Computed values

F substituting for O (site 1 of 4) in CdZn3O4 (space group P21) (1 in 16) was studied in LDA (remark: doubtful: it includes the strain energy of another functional's geometry), where its energy of substitution equals -0.4 eV.
The (100) face of Ti₂Co₂Cu (space group P4/mbm, No. 127) (10.0 Å thick film) was studied in r²SCAN, where its surface energy per unit area equals 2.4 J m-2.
The (11-20) face of SrCuAs (space group P-6m2, No. 187) (10.4 Å thick film) was studied in LDA, where its DOS near EF (about ±0.2 eV) equals 0.100 states/eV per atom.
The (110) face of MoRh (space group P4/mmm, No. 123) (11.5 Å thick film) was studied in MS0 (remark: doubtful: it includes the strain energy of another functional's geometry), where its surface energy per unit area equals 3.2 J m-2.
Within HSE, a neutral vacancy on the Sn sublattice (V_{Sn}) in ZnAl₂SnN₄ (space group Pm, No. 6) (32-atom simulation cell) (remark: doubtful: the run may have ended in a false, metastable or unconverged electronic or spin state) is found to have a calculated largest eigenvalue gap in the neighborhood of the Fermi level of 0.865 eV and a calculated energy of the lowest unoccupied state relative to the highest occupied state of 0.000 eV.
Within MACE-MPA-0 (machine-learned potential), Cu substituting for Fe (next to 6 Ga and 3 U) in U3Fe2PtGa3 (space group P3) (1 in 6) is found to have an energy of substitution of -0.1 eV.
Ni incorporated on the Ag sublattice (Ni_{Ag}) in RbAgZnSe₂ (space group C2/m, No. 12) (1-in-6 replacement) was studied in SOGGA11 (remark: doubtful: it includes the strain energy of another functional's geometry), where its energy of substitution equals 1.1 eV.
Within GGA-PBEsol, the (110) surface of Sr2RuH6 (space group Fm-3m) (10.6 Å film) is found to have a calculated minimum direct band gap of 1.887 eV.
Within r²SCAN, the (100) face of CaHfV₂O₈ (space group I-4m2, No. 119) (3.5 Å thick film) is found to have a surface energy per unit area of 0.7 J m-2.
RbEuS2 (space group R-3m) was studied in GGA-PBEsol, where its a-axis length equals 4.127 Å, its lattice parameter c equals 22.56 Å, its crystal density equals 4.513 g/cm3, its mean NN distance equals 2.925 Å and its mean interatomic distance between sulfur and its 3 nearest neighbouring atoms equals 2.797 Å. As measured, RbEuS2 (R-3m) has a = 4.126, c = 22.89 Å (293 K, diffraction).
Nb incorporated on the Ti sublattice (Nb_{Ti}) (site 3 of 3) in Ti₅B₆ (space group Cmmm, No. 65) (1-in-20 replacement) was studied in r²SCAN+SOC (remark: doubtful: the average over energy may be far from the value at the Fermi level itself, and can even change the other way), where its DOS near EF (about ±0.4 eV) equals 0.411 states/eV per atom.
A neutral vacancy on the Hf sublattice (V_{Hf}) in Hf₄NbN₄ (space group I4/m, No. 87) (36 atoms per supercell, pure elements as reference) was studied in SevenNet-l3i5 (machine-learned potential), where its E_f equals 2.7 eV.
Within HSE, B incorporated on the C sublattice (B_{C}) in Hf₄C₂SbTe (space group P-6m2, No. 187) (1-in-8 replacement) is found to have an energy of substitution of 0.4 eV.
A neutral interstitial He atom (Heᵢ) in MgMnCo₃O₈ (space group C2, No. 5) (26-atom simulation cell) was studied in N12, where its cell spin magnetic moment equals 8 Bohr magnetons and its largest on-site spin moment equals 2.592 Bohr magnetons.
Ti₅MoSe₈ (space group P1, No. 1) (two solute atoms far from each other) was studied in HSE (remark: doubtful: it includes the strain energy of another functional's geometry), where its E_int of the pair (< 0 for attraction) equals -0.088 eV.
Mn₂Pd₃Au₆ (space group C2/m, No. 12) was studied in LDA, where its calculated VBM–CBM gap equals 0.0 eV.